Calculated properties

BEEF-vdW gives PbB4O7 [Pmn21] a volume of 8.8 Å³ per atom. As measured, PbB4O7 (Pmn21) has a volume of 8.58 Å³/atom (293 K, diffraction).

DFT-PBEsol predicts that Bi4Si3O12 [I-43d] has a volume of 14.3 Å³ per atom. When it is measured, the volume is 14.32 Å³/atom (diffraction).

r²SCAN0 predicts that Ba2BiInS5 (barium bismuth indium sulfide) [Cmc21] has a volume of 27.5 Å³ per atom. Experiment gives it a volume of 27.36 Å³/atom (293 K, diffraction).

BLYP gives tetragonal BaC2 a volume of 24.3 Å³ per atom.

HSE06+D3 predicts that SrHfO3 [Pnma] has a volume of 13.3 Å³ per atom.

r²SCAN+D3 predicts that jadarite (NaLiHSiB3O8) has a volume of 9.7 Å³ per atom. In experiments on it, the volume is 9.90 Å³/atom (298 K, diffraction).

PET-OMATPES (a learned potential that was trained on r²SCAN), at its own relaxed structure and not DFT's predicts that brownmillerite Ca2Fe2O5 has a volume of 12.4 Å³ per atom. In the lab, it shows a volume of 12.46 Å³/atom (300 K, diffraction).

AFQMC gives rocksalt BaS (on the r2SCAN+rVV10 structure) (remark: in a supercell of 8 atoms, carried to the infinite crystal by the RPA) a volume of 32.5 Å³ per atom. In the lab, it shows a volume of 32.58 Å³/atom (diffraction).